Formula, Space group, System, observed, Functional, Remark, Result
GaBP2, No. 26, -, -, r2SCAN, -, lattice parameter a 3.474 Å; b-axis lattice constant 6.175 Å; c 5.822 Å
(110) Y3Pd2Al surface, No. 123, slab thickness = 4.9 Å, -, r2SCAN, -, γ_surf 1.1 J/m^2
ScHfIrCo, F-43m, "(110) surface, 6.7 Å film", -, PBEsol, -, vacuum work function 4.1 eV
MnVSe3, Pm, "neutral Se vacancy (next to 3 Mn and 1 V), 30-atom cell, from the pure elements", -, r²SCAN+rVV10, "doubtful: the cells may be in different spin or electronic states, so their differences needn't come from the stated change", defect formation energy 1.4 eV
inverse spinel NiFe2O4, No. 74, "cobalt on the nickel site (Co_Ni), site fraction 1/4", -, r²SCAN+rVV10, -, ΔE_sub -0.3 eV
Au2Cu2SnSb, No. 107, "neutral antisite tin on the antimony sublattice (Sn_Sb), 30-atom supercell, elemental reference states", -, LDA, doubtful: it includes the strain energy of another functional's geometry, defect formation energy -0.3 eV
ZrPt6Ag, P4/mmm, "Zn substituting for Pt (next to 4 Ag and 8 Pt), 8.33% Zn", -, r2SCAN, -, lattice parameter a 4.013 Å; c 7.892 Å; average distance from the impurity site to the 12 nearest atoms 2.820 Å; per-atom volume change ΔV/V0 -0.376 %
MnCu3O4, Fmmm, -, -, r2SCAN, "doubtful: the cells may be in different spin or electronic states, so their differences needn't come from the stated change", alloy formation enthalpy from the P42/mmc parent compounds CuO and MnO -74.64 meV/atom
NbPd6Zn, P4/mmm, -, -, HISS, -, volume 15 Å3/atom
Sr2MnWO6, P21/c, -, "ordered moment 4.54 μB (for Mn, 2.4 K, neutron powder diffraction)", PBEsol, not the ground state, maximum local spin moment 4.125 μB
Ti3CrAl2C2, No. 156, "zirconium on the titanium site (Zr_Ti) (site 3 of 3), site fraction 1/12", -, r2SCAN, -, lattice parameter a 3.019 Å; c 13.45 Å; average distance from the impurity site to the 3 nearest atoms 2.225 Å; per-atom volume change ΔV/V0 1.845 %
Hf2TiMo3N6, No. 1, "neutral hafnium vacancy (V_Hf) (site 2 of 2), periodic cell with 36 atoms", -, optPBE-vdW, -, mean density of states in a window of roughly ±0.4 eV centred on EF 0.381 states/eV per atom
NiTa2F12, No. 2, -, -, r²SCAN+rVV10, -, net spin moment 0.1 μ_B/atom
YAu4Sn, No. 123, "neutral yttrium vacancy (V_Y), 24-atom supercell, elemental reference states", -, r2SCAN, -, defect formation energy 3.8 eV
In4Al2P5As, No. 25, "lead on the aluminum site (Pb_Al) (site 1 of 2), site fraction 1/4", -, HSE06, doubtful: it includes the strain energy of another functional's geometry, ΔE_sub 2.4 eV
Sc6TaO12, No. 148, -, -, SevenNet-l3i5 (machine-learned potential), -, incompressibility 144 GPa
(100) Ti4N5 surface, No. 87, slab thickness = 6.6 Å, -, optB88-vdW, doubtful: it includes the strain energy of another functional's geometry, γ_surf 1.8 J/m^2
(001) Na3NbSe4 surface, No. 217, slab thickness = 7.4 Å, -, PBEsol, -, conduction band minimum below the vacuum level 4.4 eV
ordered Ta1.5Nb1.5WC2, No. 156, "lead on the tantalum site (Pb_Ta) (site 2 of 3), site fraction 1/12", -, PBEsol, -, ΔE_sub 4.2 eV
ZrAg4, -, "thin film exposing the (001) face, roughly 14 Å in thickness, a {110} face of the cubic parent, outermost silver substituted with gold", -, PBEsol, -, mean nearest-neighbour distance 2.795 Å; thickness between the outermost atoms 12.77 Å; distance from a substituent to the closest unsubstituted atom of the slab 2.741 Å
Hf3Zr4N7, No. 12, "neutral hydrogen in an interstitial position (H_i), 42-atom supercell, elemental reference states", -, MACE-MPA-0 (machine-learned potential), -, defect formation energy 0.8 eV
Sr8ZnBi5, No. 82, "neutral interstitial strontium (Sr_i), 28-atom supercell, elemental reference states", -, r2SCAN, doubtful: a label or description may not fit the structure that was computed, defect formation energy 1.2 eV
(100) SrSbO2Cl surface, No. 63, slab thickness = 5.6 Å, -, r2SCAN, -, conduction band minimum below the vacuum level 3.7 eV
CePtSi, No. 109, -, -, PBEsol, "doubtful: the average over energy may be far from the value at the Fermi level itself, and can even change the other way", mean density of states in a window of roughly ±0.4 eV centred on EF 2.664 states/eV per atom
CrB-type YSi, -, -, -, v2-sregTM, -, mean density of states in a window of roughly ±0.4 eV centred on EF 0.527 states/eV per atom
Ba2BiNbO6, No. 15, "germanium on the bismuth site (Ge_Bi), site fraction 1/4", -, r2SCAN, -, ΔE_sub 0.1 eV
(100) SrCoNiP2 surface, No. 119, slab thickness = 7.6 Å, -, LDA, -, net spin moment 0.0 μ_B/atom
Ti2InN MAX phase, -, "tin on the titanium site (Sn_Ti), site fraction 1/16", -, PBEsol, -, ΔE_sub 4.3 eV
(010) PtPdTe2Se2 surface, No. 14, slab thickness = 13.0 Å, -, PBEsol, -, γ_surf 0.4 J/m^2
ordered NbCoSi0.75Ge0.25, No. 215, -, -, HSE06, -, G_VRH 122.5 GPa; VRH Young's modulus 308.9 GPa; alloy formation enthalpy from the F-43m parent compounds NbCoGe and NbCoSi 0.877 meV/atom; Voigt-Reuss-Hill Poisson ratio ν_VRH 0.262; vL (polycrystal) 7.202 km s⁻¹; isotropic aggregate VS 4.093 km s⁻¹
MoTaS2Se2, P-6m2, "neutral S vacancy, 24-atom cell", -, r²SCAN+D3(BJ), -, mean radial displacement of the defect's first coordination shell (positive outward) 0.180 Å; maximum change in position of a host atom 0.439 Å
La2Pd2Pb, P4/mbm, "Sn substituting for Pb, 1 in 6", -, rev-vdW-DF2, doubtful: it includes the strain energy of another functional's geometry, ΔE_sub -0.4 eV